Simulation summary

r2SCANh gives scheelite-type yttrium arsenate (I41/a, no. 88) a calculated Eg (direct) of 6.019 eV.
SCAN+rVV10 predicts that IrRh2Te3S6 (C2/m, no. 12) has an electronic density of states near the Fermi level (within about 0.4 eV) of 0.271 states/eV per atom.
PET-OMat-S (machine-learned potential) predicts that Ca2RhNiZn (Imm2, no. 44) (at 6 GPa) (remark: without LO-TO splitting) has a top zone-centre optical mode of 243 cm-1.
r²SCAN gives NiCuTe (F-43m, no. 216) a V/N of 16.5 Å^3/atom.
PET-OMat-S (machine-learned potential) predicts that ZnSc3Ru2 (P4/mmm) has a frequency of the lowest Γ-point optical mode (negative values denote imaginary frequencies) of 90.50 cm-1.
r2SCAN+rVV10 gives La2Ni2Zn (Immm, no. 71) an electronic density of states near the Fermi level (within about 0.2 eV) of 0.759 states/eV per atom.
GGA-PBEsol gives Sc4Au4CuAg3 (I4mm, no. 107) a longitudinal sound speed in the polycrystalline material of 4.146 km s⁻¹, a transverse elastic wave velocity in the polycrystal of 2.066 km s⁻¹ and a Debye temperature ΘD from the average sound velocity of 265.8 K.
GGA-PBEsol gives MoPt2 (I4/mmm, no. 139) an electronic density of states near the Fermi level (within about 0.2 eV) of 0.734 states/eV per atom and a Fermi velocity averaged over the Fermi surface of 2.306 10⁵ m/s.
r²SCAN gives Sr2ScO3Cl (P4/nmm, no. 129) (uniaxial strain ∥ [110]: -3%) a V/N of 16.6 Å^3/atom.
MACE-MPA-0 (machine-learned potential) gives AgCuIn2Se2S2 (P1, no. 1) a transverse elastic wave velocity in the polycrystal of 1.736 km s⁻¹ and a Debye temperature ΘD from the average sound velocity of 198.3 K.
BLYP gives Sr2PtCo3 (R-3m) a total magnetic moment per atom of 0.64 μB/atom.
DFT-LDA gives Sr2MgS3 (P-3m1) a heat of formation of -2.03 eV per atom.
AM05 predicts that CsRbCaCl4 (I4mm, no. 107) (remark: without LO-TO splitting) has a top zone-centre optical mode of 262 cm-1.
When ScAg (Pm-3m) is measured, the volume is 19.86 Å³/atom (diffraction). GGA-PBEsol predicts that CsCl-type ScAg has a V/N of 19.4 Å^3/atom.
HSE gives Cs2TaNbO6 (R3m, no. 160) a calculated Eg (direct) of 4.195 eV.
HSE gives ZrPdSn (F-43m, no. 216) ((111) biaxial strain, ε = +1%) a calculated bandgap of 0.58 eV.